Computed values

* Sb₂WO₆ (Aea2), (010)-plane biaxial strain: +1%: r2SCAN meta-GGA harmonic average of the effective mass of holes over crystal directions 1.862 m_0
* Ga₃AlO₆ (Cm): PBE+D3(BJ) harmonic average of the effective mass of holes over crystal directions 3.898 m_0
* Ca₂AuN (Fm-3m), under 2.5 GPa pressure: DFT (PBEsol) (remark: doubtful: the gap is so narrow that the bands may be inverted) harmonic average of the effective mass of holes over crystal directions 0.227 m_0
* In₄Se₃S (P3m1), P3m1 atomic arrangement with 0% mixed pairs: SCAN harmonic average of the effective mass of holes over crystal directions 0.192 m_0
* GeSiO₄ (Cc), under biaxial strain of +2% in the (100) plane, other dimensions fixed: revTPSS (remark: doubtful) harmonic average of the effective mass of holes over crystal directions 5.308 m_0
* Sr2PbTiO6 (P4mm): DFT (PBEsol) harmonic average of the effective mass of holes over crystal directions 1.443 m_0
* Mo₄S₃Te₅ (Pm): PBE+D3(BJ) harmonic average of the effective mass of holes over crystal directions 2.645 m_0
* BaSnZr2O6 (Pmm2), -1% biaxial strain in the (001) plane: DFT (PBEsol) (remark: doubtful) harmonic average of the effective mass of holes over crystal directions 2.446 m_0
* HfTi₃O₈ (C2/m): WC harmonic average of the effective mass of holes over crystal directions 2.677 m_0
* PbBr2 (R-3m): GLLB-SC (remark: doubtful) harmonic average of the effective mass of holes over crystal directions 1.056 m_0
* chalcopyrite CuAlS2 (I-42d): DFT (PBE) harmonic average of the effective mass of holes over crystal directions 0.663 m_0 [observed: hole mass 1.1 m_e (single crystal, heavy holes, topmost valence band V1, from exciton translation mass 1.0-1.3, exciton reflectivity analysis)]
* CaMg₂Bi₂ (P-3m1), +3% uniaxial deformation along [0001], cell otherwise fixed: DFT-LDA harmonic average of the effective mass of holes over crystal directions 0.107 m_0, E_strained − E_unstrained 5.005 meV/atom, uniaxial normal stress (compression negative) 1.921 GPa [observed: unstrained CaMg2Bi2 (P-3m1): hole mass 0.46 m_e (single crystal, density-of-states mass from room-temperature Seebeck and Hall data)]
* MgZnO2 (R3m), at 2 GPa: r2SCAN meta-GGA harmonic average of the effective mass of holes over crystal directions 0.917 m_0
* HfZrSe₄, 2D sheet, -1.5% uniaxial strain along the shortest lattice vector: DFT (PBEsol) (remark: doubtful: the gap is so narrow that the bands may be inverted) harmonic average of the effective mass of holes over crystal directions 0.154 m_0
* tetragonal BiOBr (P4/nmm), (001)-plane biaxial strain: +2.4%: r2SCAN meta-GGA harmonic average of the effective mass of holes over crystal directions 1.193 m_0
* Hf₃ZrO₈ (Pmm2): DFT (PBEsol) (remark: doubtful) harmonic average of the effective mass of holes over crystal directions 1.141 m_0
* MoSSe, 2D sheet, isotropic in-plane strain of +1%: r2SCAN meta-GGA harmonic average of the effective mass of holes over crystal directions 2.569 m_0, E_strained − E_unstrained 3.024 meV/atom, mean in-plane 2D stress (positive = tensile) 1.549 N/m
* In₃GaSe₃S (P3m1): DFT-LDA harmonic average of the effective mass of holes over crystal directions 0.140 m_0
* Hf₂ZrS₆ (C2/m), under biaxial strain of +1% in the (001) plane, other dimensions fixed: DFT-LDA harmonic average of the effective mass of holes over crystal directions 0.648 m_0
* Nb₂O₅ (Pmmn): DFT (PBE) harmonic average of the effective mass of holes over crystal directions 2.143 m_0
* Mg2SnSiN4 (C2): r2SCAN meta-GGA (remark: doubtful) harmonic average of the effective mass of holes over crystal directions 4.085 m_0
* CsMgF3 (Pm-3m), -3% uniaxial strain along [111]: r2SCAN meta-GGA harmonic average of the effective mass of holes over crystal directions 1.202 m_0
* InGe₂NbO₆ (P4/mmm): r2SCAN meta-GGA harmonic average of the effective mass of holes over crystal directions 0.986 m_0
* TlNbO₄ (Cmmm): DFT (PBE) harmonic average of the effective mass of holes over crystal directions 2.440 m_0
* Hf₃TiO₈ (I-42m), uniaxial strain ε = +1.2% along [110]: DFT (PBE) harmonic average of the effective mass of holes over crystal directions 1.686 m_0, E_strained − E_unstrained -0.050 meV/atom, uniaxial normal stress (compression negative) -0.040 GPa
* Sc₂YGa₃N₆ (Pm): DFT (PBEsol) harmonic average of the effective mass of holes over crystal directions 0.590 m_0
* TiSiC₂ (P6₃mc), uniaxial strain ε = -4.5% along [1-100]: DFT (PBE) harmonic average of the effective mass of holes over crystal directions 0.473 m_0, E_strained − E_unstrained 20.86 meV/atom, uniaxial normal stress (compression negative) -12.37 GPa
* InAl3N4 (Cm), +1% uniaxial strain along [001]: mBJ (remark: doubtful) harmonic average of the effective mass of holes over crystal directions 1.242 m_0
* CaB₂SnO₆ (R-3), under 12 GPa pressure: AM05 (remark: doubtful) harmonic average of the effective mass of holes over crystal directions 2.507 m_0
* Al2InGaO6 (R3): r2SCAN meta-GGA (remark: doubtful) harmonic average of the effective mass of holes over crystal directions 1.843 m_0
* Ruddlesden-Popper Sr₂SnO₄ (I4/mmm): SCAN harmonic average of the effective mass of holes over crystal directions 1.376 m_0
* KCs₃BrICl₂ (P4/mmm): DFT (PBEsol) (remark: doubtful) harmonic average of the effective mass of holes over crystal directions 1.013 m_0